With HSE06+D3(BJ), we obtain for a 2D sheet of GdSI (Pmmn, #59) (2 layers) a magnetic moment per atom of 2.3 μB/atom.
Calculations on a (11-20)-oriented TiMo2RuN4 surface (P-3m1, #164) (4.3 Å film) with r²SCAN yield a mean distance to the closest neighbouring atom of 1.972 Å, a film thickness measured between the outermost atomic centers of 2.837 Å and a smallest interatomic separation of 1.924 Å.
Calculations on a V_Cu⁰ center in CaCuO2 (Cmcm, #63) (32-atom cell) with HSE06 yield a density of states within about 0.4 eV of the Fermi energy of 0.096 states/eV per atom.
Calculations on a V_Zn⁰ center in Y3ZnAl2 (P4/mmm, #123) (24-atom cell, from the pure elements) with r²SCAN yield an energy of formation of 1.4 eV.
Calculations on Al substituting for Pt in Ta5VPt2 (P-4m2) (1 in 8) with r2SCAN+D3(BJ)-ATM yield a density of states within about 0.4 eV of the Fermi energy of 0.788 states/eV per atom, a spin polarisation of the electronic states near the Fermi level of 9.77 %, a net μ_spin per cell of 3.597 Bohr magnetons and a highest spin magnetic moment among all atomic sites of 1.158 Bohr magnetons.
Calculations on the (11-20) surface of CsMnBiCl6 (P312) (10.2 Å film) with AM05 yield a highest spin magnetic moment among all atomic sites of 4.492 Bohr magnetons.
Calculations on CdTlN3O6 (R3, #146) with HSE06 yield an a-axis length of 7.717 Å and a length of lattice vector c of 9.313 Å. In experiments on CdTlN3O6 (R3), a = 7.62 Å (powder X-ray diffraction).
With vdW-DF3-opt1, we obtain for V8Au (I4/mmm, #139) a density of states within about 0.2 eV of the Fermi energy of 1.025 states/eV per atom.
With PBEsol+DMFT, we obtain for the (110) surface of HfVAu4 (P4/mmm) (7.4 Å film) a calculated E_gap of 0.0 eV.
Calculations on Ca2WO5 (C2, #5) with SevenNet-0 (machine-learned potential) (remark: doubtful: it relaxed to a cell whose proportions differ from the given one's by over 8%) yield a bulk modulus B of 87 GPa.
Calculations on ordered ZnIn0.5Al1.5O4 (R-3m, #166) with HSE06 yield a calculated widest gap in the density of states around EF of 4.588 eV and a calculated energy gap between occupied and unoccupied states of 4.588 eV.
With optB86b-vdW, we obtain for Ga4Al3N5P2 (Cm, #8) a calculated energy gap between occupied and unoccupied states of 0.000 eV.
With SevenNet-l3i5 (machine-learned potential), we obtain for a (110)-oriented VMnFeCo surface (F-43m, #216) (8.0 Å film) a γ_surf of 2.4 J m-2.
Calculations on a Se_O center (site 4 of 4) in MgTi2O4 (R3m, #160) (1 in 16) with GGA-PBEsol yield a density of states within about 0.4 eV of the Fermi energy of 0.450 states/eV per atom.
Calculations on NiSn2 (Pnma, #62) with r²SCAN yield an a-axis length of 5.059 Å, a lattice constant b of 4.069 Å, a length of lattice vector c of 11.70 Å, a mass density of 8.169 g/cm³, a mean distance to the closest neighbouring atom of 2.602 Å and a smallest interatomic separation of 2.575 Å.
With HSE06, we obtain for HfAuAg (I4mm) a density of states within about 0.4 eV of the Fermi energy of 0.336 states/eV per atom.
With r²SCAN, we obtain for Au2CuSn3 (C2/m, #12) a volume of 21 Å3/atom.
With LDA, we obtain for a (010)-oriented YAlN2 surface (Pna21, #33) (7.0 Å film) (remark: doubtful: it includes the strain energy of another functional's geometry) a γ_surf of 1.7 J m-2.
Calculations on a V_B⁰ center (site 1 of 3) in BaYB12 (P4/mmm, #123) (28-atom cell) with r2SCAN+rVV10+SOC yield a density of states within about 0.4 eV of the Fermi energy of 0.175 states/eV per atom.
With PET-MAD-S 1.6 (machine-learned potential), we obtain for the (100) surface of TaW5 (C2/m) (19.0 Å film) a γ_surf of 4.2 J m-2.
With rVV10, we obtain for NiTa2Se6 (C2/m, #12) a ΔEf of -0.6 eV per atom.
Calculations on a Sc_Ca center in Ba2CaAl2P4 (P-1, #2) (1 in 4) with r²SCAN yield an energy of substitution of 0.2 eV.
Calculations on the (110) surface of Mg4RhNi (P4/mmm) (6.6 Å film) with HSE06 (remark: doubtful: it includes the strain energy of another functional's geometry) yield a γ_surf of 1.3 J m-2.
Calculations on a Si_Sb center in ordered Na2AgP0.5Sb0.5 (Amm2, #38) (1 in 4) with GGA-PBEsol yield an energy of substitution of 1.9 eV.